Simulation summary

Within DFT-HSE06, SrGeO3 [Pm-3m] is found to have an isotropic modulus of rigidity of 136 GPa, an E (polycrystalline average) of 330 GPa, an aggregate Poisson's ratio of 0.217, a second-order elastic constant C11 of 333 GPa, a second-order elastic constant C12 of 125 GPa and a second-order elastic constant C13 of 125 GPa. hcp Zn was studied in PBE+D3, where its isotropic modulus of rigidity equals 45.6 GPa, its E (polycrystalline average) equals 116 GPa, its aggregate Poisson's ratio equals 0.270, its second-order elastic constant C11 equals 190 GPa, its second-order elastic constant C12 equals 52.6 GPa and its second-order elastic constant C13 equals 63.3 GPa. When it is measured, the shear modulus is 38 GPa, the Young's modulus is 96.5 GPa (hcp), the Poisson's ratio is 0.249 (A3), the C11 is 159 GPa (hexagonal, single crystal, 298 K), the C12 is 36.4 GPa (single crystal, 300 K) and the C13 is 50.1 GPa (single crystal, 298 K, adiabatic). Within r2SCAN0, NH4Cl [No. 215] is found to have an isotropic modulus of rigidity of 14.1 GPa, an E (polycrystalline average) of 36.0 GPa, an aggregate Poisson's ratio of 0.271, a second-order elastic constant C11 of 47.7 GPa, a second-order elastic constant C12 of 15.4 GPa and a second-order elastic constant C13 of 15.4 GPa. Within HSE06+D3, LiYF4 [I41/a] is found to have an isotropic modulus of rigidity of 35.5 GPa, an E (polycrystalline average) of 94.2 GPa, an aggregate Poisson's ratio of 0.326, a second-order elastic constant C11 of 132 GPa, a second-order elastic constant C12 of 59.3 GPa and a second-order elastic constant C13 of 66.4 GPa. As measured, it has a shear modulus of 32 GPa, a Young's modulus of 75 GPa, a Poisson's ratio of 0.33 (tetragonal), a C11 of 121 GPa (single crystal), a C12 of 60.9 GPa (ultrasonic) and a C13 of 52.6 GPa (ultrasonic). ilmenite FeTiO3 [No. 148] was studied in DFT-HSE06, where its isotropic modulus of rigidity equals 67.1 GPa, its E (polycrystalline average) equals 180 GPa, its aggregate Poisson's ratio equals 0.339, its second-order elastic constant C11 equals 322 GPa, its second-order elastic constant C12 equals 169 GPa and its second-order elastic constant C13 equals 117 GPa. Within DFT-r2SCAN, rock-salt KI is found to have an isotropic modulus of rigidity of 6.64 GPa, an E (polycrystalline average) of 16.9 GPa, an aggregate Poisson's ratio of 0.273, a second-order elastic constant C11 of 30.4 GPa, a second-order elastic constant C12 of 3.4 GPa and a second-order elastic constant C13 of 3.4 GPa. In experiments on it, the shear modulus is 5.8 GPa (polycrystal, 298 K), the Young's modulus is 14 GPa, the Poisson's ratio is 0.283 (rock salt, single crystal, 300 K, Hill average of single-crystal constants, ultrasonic pulse), the C11 is 27 GPa (NaCl type, single crystal) and the C12 is 4.5 GPa (ultrasonic pulse technique). Within PBE+D3, rock-salt BaO [No. 225] is found to have an isotropic modulus of rigidity of 36.9 GPa, an E (polycrystalline average) of 94.9 GPa, an aggregate Poisson's ratio of 0.284, a second-order elastic constant C11 of 128 GPa, a second-order elastic constant C12 of 46.1 GPa and a second-order elastic constant C13 of 46.1 GPa. Experimentally, it has a shear modulus of 36.79 GPa (rock salt, 296 K, adiabatic, Hill average of single-crystal constants, ultrasonic pulse), a Poisson's ratio of 0.297 (rock salt, 298 K, adiabatic, Hill average of single-crystal constants, ultrasonic pulse), a C11 of 126.1 GPa (experimental value quoted from Madelung's handbook) and a C12 of 50.03 GPa (rock salt, 298 K). Within DFT-PBE, α-AgGaO2 is found to have an isotropic modulus of rigidity of 46.7 GPa, an E (polycrystalline average) of 126 GPa, an aggregate Poisson's ratio of 0.346, a second-order elastic constant C11 of 219 GPa, a second-order elastic constant C12 of 80.9 GPa and a second-order elastic constant C13 of 68.4 GPa. tetragonal CsPb2Br5 [I4/mcm] was studied in optB88-vdW, where its isotropic modulus of rigidity equals 10.6 GPa, its E (polycrystalline average) equals 26.7 GPa, its aggregate Poisson's ratio equals 0.262, its second-order elastic constant C11 equals 37.2 GPa, its second-order elastic constant C12 equals 22.6 GPa and its second-order elastic constant C13 equals 10.4 GPa. B2 YMg [No. 221] was studied in revPBE+D3, where its isotropic modulus of rigidity equals 23.0 GPa, its E (polycrystalline average) equals 58.3 GPa, its aggregate Poisson's ratio equals 0.269, its second-order elastic constant C11 equals 53.6 GPa, its second-order elastic constant C12 equals 36.2 GPa and its second-order elastic constant C13 equals 36.2 GPa. Experiment gives it a shear modulus of 26.8 GPa (Voigt average from measured stiffnesses), a C11 of 53.3 GPa and a C12 of 36.4 GPa. perovskite KMgF3 [No. 221] was studied in vdW-DF2, where its isotropic modulus of rigidity equals 45.3 GPa, its E (polycrystalline average) equals 112 GPa, its aggregate Poisson's ratio equals 0.237, its second-order elastic constant C11 equals 130 GPa, its second-order elastic constant C12 equals 41.4 GPa and its second-order elastic constant C13 equals 41.4 GPa. Measurements on it find a shear modulus of 48.86 GPa (perovskite, single crystal, 298 K, Hill average of single-crystal constants, ultrasonic pulse), a Poisson's ratio of 0.233 (perovskite, single crystal, 293 K, Hill average of single-crystal constants, ultrasonic pulse), a C11 of 138.5 GPa (298 K, ultrasonic pulse superposition) and a C12 of 43.6 GPa. Sr2Co2O5 [No. 46] was studied in r2SCAN+D3, where its isotropic modulus of rigidity equals 48.0 GPa, its E (polycrystalline average) equals 126 GPa, its aggregate Poisson's ratio equals 0.312, its second-order elastic constant C11 equals 157 GPa, its second-order elastic constant C12 equals 93.1 GPa and its second-order elastic constant C13 equals 76.6 GPa. Within DFT (LDA), hcp Ru [P63/mmc] is found to have an isotropic modulus of rigidity of 225 GPa, an E (polycrystalline average) of 561 GPa, an aggregate Poisson's ratio of 0.247, a second-order elastic constant C11 of 661 GPa, a second-order elastic constant C12 of 219 GPa and a second-order elastic constant C13 of 206 GPa. Experiment gives it a shear modulus of 168.6 GPa, a Young's modulus of 414 GPa (hcp, 293 K, static), a Poisson's ratio of 0.25 (hcp, 298 K, annealed), a C11 of 562.6 GPa (hcp), a C12 of 188 GPa (hexagonal, single crystal, 298 K) and a C13 of 167.4 GPa (hexagonal, single crystal, 293 K, ultrasonic). Mg7Si4O14(OH)2 [No. 5] was studied in vdW-DF2, where its isotropic modulus of rigidity equals 83.9 GPa, its E (polycrystalline average) equals 206 GPa and its aggregate Poisson's ratio equals 0.228. Within revTPSS, wurtzite ZnS is found to have an isotropic modulus of rigidity of 30.7 GPa, an E (polycrystalline average) of 80.7 GPa, an aggregate Poisson's ratio of 0.314, a second-order elastic constant C11 of 115 GPa, a second-order elastic constant C12 of 55.3 GPa and a second-order elastic constant C13 of 43.7 GPa. When it is measured, the shear modulus is 33.3 GPa (single crystal), the Young's modulus is 87.3 GPa (single crystal), the Poisson's ratio is 0.31 (single crystal), the C11 is 122 GPa (single crystal, ultrasonic), the C12 is 66.3 GPa and the C13 is 46 GPa (single crystal, ultrasonic). Within rev-vdW-DF2, Tb3Fe5O12 [No. 230] is found to have an isotropic modulus of rigidity of 69.0 GPa, an E (polycrystalline average) of 181 GPa, an aggregate Poisson's ratio of 0.308, a second-order elastic constant C11 of 251 GPa, a second-order elastic constant C12 of 110 GPa and a second-order elastic constant C13 of 110 GPa. Within r2SCAN+D4, CeRhIn5 [No. 123] is found to have an isotropic modulus of rigidity of 45.7 GPa, an E (polycrystalline average) of 114 GPa, an aggregate Poisson's ratio of 0.252, a second-order elastic constant C11 of 143 GPa, a second-order elastic constant C12 of 37.8 GPa and a second-order elastic constant C13 of 48.5 GPa. Measurements on CeRhIn5 (P4/mmm) find a C11 of 146.7 GPa (tetragonal HoCoGa5 type, single crystal, 300 K, resonant ultrasound spectroscopy), a C12 of 45.8 GPa (tetragonal HoCoGa5 type, single crystal, 300 K, resonant ultrasound spectroscopy) and a C13 of 54 GPa (tetragonal HoCoGa5 type, single crystal, 300 K, resonant ultrasound spectroscopy). zinc-blende HgSe was studied in vdW-DF-cx, where its isotropic modulus of rigidity equals 12.0 GPa, its E (polycrystalline average) equals 33.3 GPa, its aggregate Poisson's ratio equals 0.387, its second-order elastic constant C11 equals 57.2 GPa, its second-order elastic constant C12 equals 45.3 GPa and its second-order elastic constant C13 equals 45.3 GPa. As measured, HgSe (F-43m) has a shear modulus of 14.8 GPa (isotropic average of measured elastic constants), a Poisson's ratio of 0.361 (isotropic average of measured elastic constants), a C11 of 62.2 GPa (ultrasonic wave velocities) and a C12 of 43.1 GPa (at 300 K, by pulse-echo sound-velocity measurements). orthorhombic LaGaO3 [No. 62] was studied in r2SCAN+D4, where its isotropic modulus of rigidity equals 90.3 GPa, its E (polycrystalline average) equals 233 GPa, its aggregate Poisson's ratio equals 0.289, its second-order elastic constant C11 equals 298 GPa, its second-order elastic constant C12 equals 109 GPa and its second-order elastic constant C13 equals 116 GPa. srebrodolskite (Ca2Fe2O5) was studied in vdW-DF-cx, where its isotropic modulus of rigidity equals 50.3 GPa, its E (polycrystalline average) equals 134 GPa, its aggregate Poisson's ratio equals 0.327, its second-order elastic constant C11 equals 187 GPa, its second-order elastic constant C12 equals 93.6 GPa and its second-order elastic constant C13 equals 90.8 GPa. LaNiO2 [No. 123] was studied in vdW-DF2, where its isotropic modulus of rigidity equals 52.5 GPa, its E (polycrystalline average) equals 139 GPa, its aggregate Poisson's ratio equals 0.320, its second-order elastic constant C11 equals 242 GPa, its second-order elastic constant C12 equals 123 GPa and its second-order elastic constant C13 equals 53.6 GPa. Cr2GeC MAX phase [P63/mmc] was studied in r2SCANh, where its isotropic modulus of rigidity equals 98.8 GPa, its E (polycrystalline average) equals 245 GPa, its aggregate Poisson's ratio equals 0.238, its second-order elastic constant C11 equals 302 GPa, its second-order elastic constant C12 equals 115 GPa and its second-order elastic constant C13 equals 80.6 GPa. Measurements on it find a shear modulus of 80 GPa (ultrasound), a Young's modulus of 208 GPa (211 MAX phase) and a Poisson's ratio of 0.29 (ultrasound). Be4Si2O7(OH)2 [Cmc21] was studied in DFT-r2SCAN, where its isotropic modulus of rigidity equals 78.3 GPa, its E (polycrystalline average) equals 174 GPa, its aggregate Poisson's ratio equals 0.109, its second-order elastic constant C11 equals 224 GPa, its second-order elastic constant C12 equals 6.8 GPa and its second-order elastic constant C13 equals 24.4 GPa. TbB4 [No. 127] was studied in BEEF-vdW, where its isotropic modulus of rigidity equals 146 GPa, its E (polycrystalline average) equals 346 GPa, its aggregate Poisson's ratio equals 0.183, its second-order elastic constant C11 equals 447 GPa, its second-order elastic constant C12 equals 79.8 GPa and its second-order elastic constant C13 equals 37.8 GPa.